[DFT (r2SCAN)] Sc2Rh3Zn (P-3m1): formation energy = -0.94 eV per atom
[hybrid DFT (HSE06)] Er₂GaTe (Cmcm) (remark: without scattering by electrons; metallic, and in good metals electrons carry most of the heat; the lattice part leaves out scattering by electrons, so may be too high): phonon thermal conductivity along a at 300 K from the BTE with HSE06 force constants = 6.86 W/(m·K), lattice thermal conductivity along the b axis at 300 K from the Boltzmann transport equation with HSE06 = 2.86 W/(m·K), c-axis lattice thermal conductivity at 300 K from the Boltzmann transport equation with HSE06 = 6.65 W/(m·K), direction-averaged LTC in the isotopically pure limit at 300 K (phonon BTE at the HSE06 level) = 5.54 W/(m·K), highest principal lattice thermal conductivity at 300 K from the Peierls–Boltzmann equation with the HSE06 hybrid functional = 6.86 W/(m·K)
[DFT (r2SCAN)] LiSc₃O₄(105) slab (I4/mmm): surface energy per unit area = 1.47 J/m2
[DFT-PBEsol] La₅Bi₄Se(103) slab (Immm): electron work function = 3.44 eV
[Boltzmann equation in PBEsol] Ga₂TeSe₂ (I4₁md), temperature: 300: average lattice thermal conductivity at 300 K from the Boltzmann transport equation (PBEsol) = 1.61 W/(m·K), smallest eigenvalue of κ_lat (PBEsol, phonon BTE, T = 300 K) = 1.49 W/(m·K), lattice thermal conductivity anisotropy κ_max/κ_min at 300 K (PBEsol, BTE) = 1.13, phonon ⟨Γ/ω⟩ at 300 K (PBEsol, BTE) = 2.07 %, interband tunnelling share of κ_lat at 300 K (Boltzmann equation, PBEsol functional) = 4.69 %
[DFT (r2SCAN)] Tl₂GeS₃ (P1̄), temperature: 600, carriers: holes, doping: 19: calculated band gap including spin-orbit coupling = 1.88 eV [experimental value: Tl2GeS3 (P-1): band gap 2.3 eV]
[DFT-PBEsol] Fe₆Ga₅ (C2/m): mean spin polarization of the phonon-limited electrical conductivity = 81 %, phonon-limited current spin polarization P, maximized over direction = 88 %, absolute value of the average spin polarisation of the phonon-limited current = 81 %, phonon-limited electrical resistivity at 300 K in the lowest-resistivity direction = 68.69 uOhm cm
[Boltzmann equation in r2SCAN, with Mg's mass set to 65.4] spinel MgRh₂O₄, temperature: 300, mass of: Mg, mass: 65.4: wave-like tunneling fraction of the lattice thermal conductivity at 300 K from the Boltzmann transport equation in r2SCAN with the mass of one element altered = 1.05 %, 4-phonon to total scattering rate ratio τ_4ph⁻¹/τ_tot⁻¹ for heat-carrying modes with one element's mass rescaled (phonon BTE, r2SCAN, 300 K) = 4.1 %, mean free path Λ50 at which the normalized cumulative κ_lat reaches 0.5 (r²SCAN BTE, one element's mass modified, T = 300 K) = 158.1 nm, r2SCAN phonon thermal conductivity in the a direction at 300 K from Boltzmann transport theory with one element's mass artificially altered = 49.49 W/(m·K), phonon thermal conductivity along the b axis at T = 300 K from r²SCAN Boltzmann transport calculations with the mass of one atomic species modified = 49.49 W/(m·K), phonon thermal conductivity in the c direction at 300 K from the BTE with r2SCAN force constants and one element assigned a different mass = 49.49 W/(m·K)
[phonons alone in PBEsol, with the spins held in order, at 300 K] ThMn₂Co₃ (P6/mmm) (remark: relaxed again to a volume 9% smaller than its try's): phonon-limited electron MFP at 300 K = 4.0 nm, phonon-limited electrical resistivity at 300 K = 35.19 uOhm cm
[DFT (r2SCAN)] NbNi₄P₂ (P4₂/mnm): magnetic moment = 0.00 μ_B/atom
[DFT-PBEsol] Nb₄CrSi₃(310) slab (I4/mcm), without spin polarization: surface energy per unit area = 2.72 J/m2
[r2SCAN+rVV10] CuAsO4 (C2/c): maximum M2 (longitudinal acoustic mode) = 44.43 10⁻¹⁵ s³/kg, maximum Brillouin figure of merit n⁷p²/(ρv) = 1167 10⁻⁹ m² s/kg, pressure coefficient of the mean refractive index = 15.66 10⁻³ per GPa, stress-optical constant C_max = 70.5 per TPa
[DFT (r2SCAN)] Pd2Se3 (Pmmn): ρ_calc = 6.00 g/cm^3, energy above the lowest-energy combination of other phases = 10 meV atom⁻¹, cohesive energy = 3.50 eV per atom
[r2SCAN, from the optical spectrum] Pt₃Bi₄Te₂ (P31m): intraband plasma frequency = 4.86 eV
[r2SCAN+rVV10] Ba₃Si₂B₆O₁₆ (P1̄): bulk modulus B0 = 92 GPa
[DFT (r2SCAN)] Magnéli phase V₄O₇: average volume per atom = 10.0 A^3/atom [experimental value: volume 10.04 Å³/atom (diffraction)]
[r2SCAN, from the Fermi surface] NiRu₃ (P6₃/mmc): mean plasma frequency = 5.28 eV
[r2SCAN+rVV10] ordered GeTe₀.₅Se₀.₅ (R3m): magnetic moment = 0.00 μ_B/atom
[DFT-PBEsol] Pr₂Rh₂Cu(011) slab (Cmce): electron work function = 3.12 eV
[PBEsol with the coupling to phonons] Sc₄RuAl₃ (Im3̄m): γ = 43.15 mJ/(mol K²)
[isotropic Eliashberg theory in PBEsol] AgCd₅ (Cm): isotropic Eliashberg Tc = 0.0 K
[r2SCAN+U] La3Mo2O10 (P1): shear modulus G = 48 GPa, elastic modulus (E) = 124 GPa
[r2SCANh] In4AsP3 (Amm2): calculated bandgap = 1.22 eV
[Meep, on r2SCAN+U with the gap of HSE06] Ni₂SiO₄ spinel: wire-grid polarization extinction ratio (PER) at 193 nm = 13.7 dB, wire-grid pass-axis transmission (193 nm) = 47 %
[hybrid DFT (HSE06)] InSbSe₃ (P2₁/m): calculated bandgap = 0.89 eV [experimental value: InSbSe3 (α, orthorhombic): band gap 1.1 eV]
[Boltzmann equation in r2SCAN+U] Y₃MoO₆ (R3̄): mean relative phonon linewidth at 300 K (r2SCAN+U) = 1.1 %
[hybrid DFT (HSE06)] AgCuHgSnS₄ (I4̄): formation energy = -0.36 eV per atom
[strained cells' stresses (r2SCAN)] Ag2Al2TeS3 (C2): longitudinal elastic constant supplied to AMSET = 85 GPa
[r2SCAN+U] Bi₂MgMnO₆ (P2₁/c): bulk modulus B0 = 118 GPa
[r2SCAN+U] GaVO₄ (Cmcm), temperature: 300: largest eigenvalue of κ_lat (r2SCAN+U, phonon BTE, T = 300 K) = 15.18 W/(m·K), average lattice thermal conductivity of the isotopically pure crystal at 300 K (BTE, r2SCAN+U) = 12.75 W/(m·K), 4-phonon to total scattering rate ratio τ_4ph⁻¹/τ_tot⁻¹ for heat-carrying modes (phonon BTE, r2SCAN+U, 300 K) = 3.5 %, MFP above which phonons contribute half of κL at 300 K from the Boltzmann transport equation with r²SCAN+U = 54.4 nm, κL along a at 300 K (BTE, r2SCAN+U) = 15.18 W/(m·K), r2SCAN+U phonon thermal conductivity in the b direction at 300 K from the Boltzmann transport equation = 11.82 W/(m·K)
[DFT (r2SCAN)] ordered Sc₀.₅Al₀.₅N (Pna2₁): average volume per atom = 12.1 A^3/atom
[DFT (r2SCAN)] Ti₂VC₃ (Immm): formation energy = -0.81 eV per atom